First-principles data

We ran WC on a freestanding sheet of SbBiSe2Te (remark: doubtful) and found that its electron affinity is 4.36 eV. We ran DFT (PBE) on Au3Al (space group #221) and found that its elastic constant C44 is 35.39 GPa, its Poisson's ratio (Hill average) is 0.419, its longitudinal speed of sound in a polycrystal is 3.379 km/s, its transverse speed of sound in a polycrystal is 1.261 km/s and its elastic Debye temperature is 164.7 K. When K5AgS3 (space group #189) is calculated with SevenNet-l3i5 (machine-learned potential) (remark: without LO-TO splitting), the highest zone-center phonon frequency is 238 cm⁻¹. We ran r2SCAN+rVV10 on WReSTe3 (space group P3m1) and found that its formation energy is -0.06 eV per atom. When Mn2OSe (space group #115) is calculated with DFT (PBEsol), the lowest optical phonon at the zone centre (negative if imaginary) is 90.46 cm⁻¹. We ran r2SCAN meta-GGA on ZrSnGeSi3N8 (space group #160) (+2.4% strain along [0001], no Poisson relaxation) and found that its mean distance to the nearest neighbour is 1.916 Å, its shortest distance from Ge to its first shell of neighbours is 1.857 Å and its longest distance from Ge to its first shell of neighbours is 1.857 Å. When TiW4 (space group #69) (-1.6% equibiaxial strain in (001)) is calculated with DFT (PBE), the volume is 16.0 Å³ per atom. We ran PW91 on Si7C (space group #156) (-1.6% [11-20] uniaxial strain) (remark: doubtful: it includes the strain energy of another functional's geometry) and found that its energy relative to the unstrained cell is 2.302 meV/atom. We ran DFT (PBEsol) on BaSrHfTiO6 (space group F-43m) (-1.5% biaxial strain in the (001) plane) and found that its volume is 12.8 Å³ per atom. When Cu2Co2AsSb (space group #99) (-0.75% [110] uniaxial strain) is calculated with DFT (PBE), the mean transverse strain is 0.210 %. When GeSi3 (space group #8) (+2% [001] uniaxial strain) is calculated with MACE-MPA-0 (machine-learned potential), the volume is 22.7 Å³ per atom. We ran PET-OMAD-S (machine-learned potential) on rutile VO2 (space group P42/mnm) (+1% biaxial strain in the (001) plane) and found that its volume is 9.6 Å³ per atom. In the lab, unstrained VO2 (P42/mnm) shows a volume of 9.77 Å³/atom (diffraction). When NaYBi (space group #139) (-4.5% equibiaxial strain in (001)) is calculated with MACE-MPA-0 (machine-learned potential), the energy relative to the unstrained cell is 40.35 meV/atom and the mean in-plane stress, positive in tension is -5.432 GPa. We ran optB88-vdW on SrSc2HfO6 (space group #44) (under 16 GPa) and found that its calculated band gap is 4.02 eV. When PbGeCl4 (space group R-3m) is calculated with WC (remark: doubtful), the hole mass (harmonic mean over directions) is 1.189 m_e. We ran DFT (PBE) on LiTaO3 (space group #127) and found that its calculated band gap is 2.44 eV. In experiments on LiTaO3 (R3c), the band gap is 4.8 eV (powder, UV-vis diffuse reflectance). We ran PBEsol+D3(BJ) on CsCl-type AgLi and found that its bulk modulus is 63 GPa. We ran DFT (PBE) on TmHo2Co2Ge7 (space group #38) and found that its lattice constant a is 4.174 Å, its lattice constant b is 4.169 Å and its lattice constant c is 25.14 Å. When MgCd2ZnO4 (space group #156) (-1.5% (11-20) biaxial strain, out-of-plane dimension fixed) is calculated with AM05, the mean electron effective mass is 0.12 electron masses. When CuCo4Ni3 (space group #115) is calculated with DFT (PBEsol), the volume is 10.5 Å³ per atom. When Sn2SeTe3 (space group P3m1) is calculated with rev-vdW-DF2, the density is 6.325 g/cm³, the mean distance to the nearest neighbour is 2.979 Å, the lattice constant a is 4.077 Å, the lattice constant c is 12.75 Å and the mean distance from the Sn site to its 6 nearest neighbours is 3.074 Å. We ran DFT-LDA on GaB2N2As (space group #8) (+2.4% equibiaxial strain in (001)) and found that its lattice constant a is 10.01 Å, its lattice constant b is 3.092 Å, its lattice constant c is 4.337 Å, its density is 5.305 g/cm³, its mean distance to the nearest neighbour is 1.725 Å and its shortest distance from N to its first shell of neighbours is 1.565 Å. We ran SevenNet-l3i5 (machine-learned potential) on B2 TiRu (space group Pm-3m) (-1.6% biaxial strain in the (110) plane) (remark: without LO-TO splitting) and found that its highest zone-center phonon frequency is 182 cm⁻¹. We ran HSE06 hybrid DFT on a sheet of HfSnSSe3 (-1.5% biaxial strain in its plane) (remark: doubtful: the run may have ended in a false, metastable or unconverged electronic or spin state) and found that its work function is 6.08 eV. We ran PET-OMat-S (machine-learned potential) on La2AuCoSb4 (space group P-4m2) (+1.5% biaxial strain in the (001) plane) and found that its energy relative to the unstrained cell is 2.878 meV/atom and its mean in-plane stress, positive in tension is 1.181 GPa. We ran PET-OMAD-S (machine-learned potential) on Hf3CN (space group #160) and found that its elastic constant C44 is 81.80 GPa, its Poisson's ratio (Hill average) is 0.256, its longitudinal speed of sound in a polycrystal is 4.867 km/s, its transverse speed of sound in a polycrystal is 2.788 km/s and its elastic Debye temperature is 381.8 K. We ran DFT (PBE) on NaNbO3 (space group Amm2) and found that its formation energy is -2.53 eV per atom. Measurements on NaNbO3 (orthorhombic, Pbcm) find a formation enthalpy of -1287 kJ/mol (298 K). When ZnB2ZrO6 (space group #148) (same cell size and shape as CdB2ZrO6) is calculated with HSE06@PBE, the calculated band gap is 5.42 eV. When a freestanding sheet of BiTeI is calculated with PBEsol+D3 (remark: doubtful), the electron affinity is 4.01 eV. When anatase TiO2 (space group I41/amd) (at 6 GPa) is calculated with r2SCAN+rVV10, the calculated band gap is 2.48 eV. In experiments on TiO2 (anatase, I41/amd) at ambient pressure, the band gap is 3.2 eV. When Hf3Nb3C5 (space group Cm) is calculated with MACE-MPA-0 (machine-learned potential), the volume is 12.9 Å³ per atom. We ran GW (G0W0@PBEsol) on MgZn2S3 (space group #156) and found that its calculated band gap is 3.52 eV.